{"formula": "MgZnCaBa", "sg": "F-43m, cubic", "xc": "PBEsol", "lowest zone-centre optic mode frequency (negative when imaginary) [cm-1]": 63.51, "electron mean free path at 300 K [nm]": 3.929}
{"formula": "W2Y2S9", "sg": "P-1, triclinic", "xc": "PBEsol", "G_VRH [GPa]": 24.93, "VRH Young's modulus [GPa]": 63.86, "Poisson's ratio from the Hill-averaged bulk and shear moduli": 0.281, "speed of sound (longitudinal, polycrystalline) [km/s]": 4.031, "isotropic aggregate V_S [km/s]": 2.225}
{"formula": "Bi2Ba5OSe", "sg": "P4/mmm, tetragonal", "xc": "SCAN0", "computed band-gap energy [eV]": 1.80}
{"formula": "GaNaCs2I4", "sg": "P2/m, monoclinic", "xc": "r2SCAN", "mass density [g/cm3]": 3.931, "average nearest-neighbor distance [angstrom]": 3.465, "cell length a [angstrom]": 8.663, "unit cell dimension b [angstrom]": 4.982, "cell length c [angstrom]": 8.946, "lattice parameter β (conventional cell) [degrees]": 108.6}
{"formula": "CuAu-ordered copper indium disulfide", "sg": "P-4m2, tetragonal", "case": "(001)-plane biaxial strain: -0.5%", "xc": "HISS", "computed lowest direct band-gap energy E_dir [eV]": 1.836, "energy difference ΔE with respect to the unstrained lattice [meV per atom]": 0.296, "average in-plane normal stress (+ tensile, − compressive) [GPa]": -0.447, "lab value": "unstrained CuInS2 (chalcopyrite, I-42d): band gap 1.53 eV"}
{"formula": "Rb2K2SeTe", "sg": "R3m, rhombohedral", "xc": "PBEsol", "CBM effective mass [m0]": 0.30}
{"formula": "MoO2I2", "sg": "C2/c, monoclinic", "xc": "OFR2", "electronic DOS in a window of about ±0.2 eV centered on the Fermi energy [states/eV per atom]": 0.153}
{"formula": "ordered Ta0.5Nb0.5N", "sg": "P-62m, hexagonal", "xc": "rMS-RPBEl", "ΔH_f [eV atom⁻¹]": -1.01}
{"formula": "AgBaI5Br", "sg": "P1, triclinic", "xc": "PET-OMAD-S (machine-learned potential)", "remark": "without LO-TO splitting", "highest Γ-point phonon frequency [cm-1]": 167}
{"formula": "PtSrO3", "sg": "Imma, orthorhombic", "case": "(100)-plane biaxial strain: +1%", "xc": "MACE-MPA-0 (machine-learned potential)", "energy difference ΔE with respect to the unstrained lattice [meV per atom]": 1.967, "average in-plane normal stress (+ tensile, − compressive) [GPa]": 2.394}
{"formula": "GeSnS2Se2", "sg": "Cm", "xc": "r2SCAN+D3(BJ)", "remark": "doubtful", "CBM effective mass [m0]": 0.51}
{"formula": "Ir3Nb2Mg", "sg": "P4/mmm, tetragonal", "xc": "mBEEF", "ΔH_f [eV atom⁻¹]": -0.54}
{"formula": "Pd7Li", "sg": "Fm-3m", "xc": "HISS+SOC", "electronic DOS in a window of about ±0.2 eV centered on the Fermi energy [states/eV per atom]": 0.967}
{"formula": "In2Ga2AlP5", "sg": "I-4m2", "xc": "HSE06", "computed lowest direct band-gap energy E_dir [eV]": 2.210, "directional harmonic mean hole mass ⟨1/m_h*⟩⁻¹ [m0]": 0.249}
{"formula": "Al2Hf4Si3Ge", "sg": "Cm, monoclinic", "xc": "r2SCAN", "mass density [g/cm3]": 9.117, "average nearest-neighbor distance [angstrom]": 2.566, "cell length a [angstrom]": 6.833, "unit cell dimension b [angstrom]": 7.764, "cell length c [angstrom]": 6.833, "lattice parameter β (conventional cell) [degrees]": 111.7}
{"formula": "HgZn2LaSi", "sg": "Fmm2, orthorhombic", "xc": "AM05", "remark": "doubtful: it includes the strain energy of another functional's geometry", "mixing energy relative to LaZn3Si and LaHg3Si in the I4mm structure [meV per atom]": -16.48}
{"formula": "TiLuNO2", "sg": "I212121, orthorhombic", "xc": "r2SCAN", "maximum zone-centre vibrational frequency of the computational cell [cm-1]": 882.7}
{"formula": "Pd3ZrB", "sg": "Pm-3m, cubic", "xc": "r2SCAN", "electronic DOS in a window of about ±0.2 eV centered on the Fermi energy [states/eV per atom]": 0.887}
{"formula": "Li2SiS3", "sg": "Cc, monoclinic", "xc": "LC-ωPBE", "K_0 [GPa]": 41}
{"formula": "AuAg2RbS2", "sg": "C2/m, monoclinic", "case": "(010)-plane biaxial strain: -1.6%", "xc": "HSE06", "computed lowest direct band-gap energy E_dir [eV]": 2.926}
{"formula": "AuNi7", "sg": "Fm-3m", "xc": "HSE06", "remark": "doubtful", "G_VRH [GPa]": 114.6, "VRH Young's modulus [GPa]": 276.9, "elastic modulus C11 [GPa]": 212.6, "elastic modulus C12 [GPa]": 130.9, "elastic modulus C44 [GPa]": 221.3, "Poisson's ratio from the Hill-averaged bulk and shear moduli": 0.208}
{"formula": "Si3As4", "sg": "Fd-3m, cubic", "xc": "LAK", "electronic DOS in a window of about ±0.4 eV centered on the Fermi energy [states/eV per atom]": 0.364}
{"formula": "GaSb (gallium(III) antimonide)", "case": "at 3 GPa", "xc": "PET-OMAD-S (machine-learned potential)", "K_0 [GPa]": 62, "lab value": "GaSb (zincblende, F-43m) at ambient pressure: bulk modulus 56.3 GPa"}
{"formula": "Ru3FeCo4", "sg": "Im-3m, cubic", "xc": "r2SCAN", "V/N [Å^3/atom]": 12.7}
{"formula": "KHClI", "sg": "Pm, monoclinic", "case": "at 2 GPa", "xc": "PBEsol", "computed band-gap energy [eV]": 3.54}
{"formula": "YNiP2", "sg": "I-4m2", "xc": "HSE06", "elastic modulus C13 [GPa]": 76.91, "elastic modulus C33 [GPa]": 230.1, "elastic modulus C44 [GPa]": 102.3, "Poisson's ratio from the Hill-averaged bulk and shear moduli": 0.224, "speed of sound (longitudinal, polycrystalline) [km/s]": 6.778, "isotropic aggregate V_S [km/s]": 4.041}
{"formula": "Mg4CdTe5", "sg": "R3m", "xc": "r2SCAN", "ΔH_f [eV atom⁻¹]": -0.96}
{"formula": "GaSc2AlN4", "sg": "Pmmm", "xc": "r2SCAN", "mass density [g/cm3]": 4.909, "average nearest-neighbor distance [angstrom]": 2.153, "cell length a [angstrom]": 3.070, "unit cell dimension b [angstrom]": 4.350, "cell length c [angstrom]": 6.147, "mean bond length between the Ga site and its 6 nearest neighbours [angstrom]": 2.205}
{"formula": "BaIn2Se4", "sg": "I422", "xc": "HSE06", "V/N [Å^3/atom]": 31.9}
{"formula": "infinite-layer CuSrO2", "sg": "P4/mmm, tetragonal", "case": "(001) in-plane biaxial strain of +1.6%, no out-of-plane cell relaxation", "xc": "LDA", "remark": "without LO-TO splitting", "highest Γ-point phonon frequency [cm-1]": 486, "lab value": "unstrained CuSrO2 (Cmcm): highest zone-centre phonon 580 cm⁻¹ (single crystal, polarized far-infrared reflectivity fit)"}
{"formula": "OsSi4P4", "sg": "P1, triclinic", "xc": "PBEsol", "ΔH_f [eV atom⁻¹]": -0.37}
{"formula": "BaLiN", "sg": "I4mm", "xc": "AM05", "CBM effective mass [m0]": 0.25}